Calculated properties

PBE run on In7AlP6As2 (space group Pm) finished: computed band gap = 0.34 eV
SCAN run on NbMoSn2S8 (space group Pmm2) finished: density of states within about 0.4 eV of the Fermi level = 0.362 states/eV per atom
AM05 run on ZrWMo2N4 (space group P2/m), 4.5 GPa finished: volume = 10.2 Å³/atom
PBE run on ordered Cd0.5Zn0.5O (space group P-4m2), (100) in-plane biaxial strain of -0.5% finished: computed band gap = 0.00 eV
PBEsol run on ferroelectric LiTaO3 (space group R3c) finished: volume = 10.5 Å³/atom; vs expt.: volume = 10.57 Å³/atom (293 K, diffraction)
PBE+U run on Gd2PtNiP2 (space group Pmc21) finished: volume = 18.6 Å³/atom
GLLB-SC run on SnF2Br2 (space group Cmmm), +2.4% (010) biaxial strain, out-of-plane dimension fixed finished: mean electron mass = 0.49 m_e
PBEsol run on CdZnGa4O8 (space group F-43m), -3.6% (110) biaxial strain, out-of-plane dimension fixed (remark: doubtful) finished: hole mass (harmonic mean over directions) = 1.892 m_e
PET-OMat-S (machine-learned potential) run on ordered Si0.5Ge0.5 (space group R3m), (11-20) in-plane biaxial strain of +1% finished: volume = 22.3 Å³/atom
r2SCAN run on Zn2Cd2SSeTe2 (space group Pmm2) finished: computed smallest direct gap = 0.965 eV
r2SCAN run on ZrSiC2 (space group P63mc), uniaxial strain ∥ [0001]: -1.5% finished: mean transverse strain = 0.394 %
WC run on CdSnHg2Te4 (space group Pmmm) (remark: doubtful: it includes the strain energy of another functional's geometry) finished: energy of formation = -0.20 eV/atom